{"formula": "monoclinic SbSeO", "sg": "C2, no. 5", "case": "2D sheet, 2-layer", "xc": "rVV10", "electron affinity (EA) [eV]": 3.91}
{"formula": "orthorhombic SbAs", "sg": "Imm2, no. 44", "xc": "N12-SX", "theoretical band-gap energy [eV]": 0.00, "experiment": "SbAs (R3m): band gap 0 eV (metallic, no gap)"}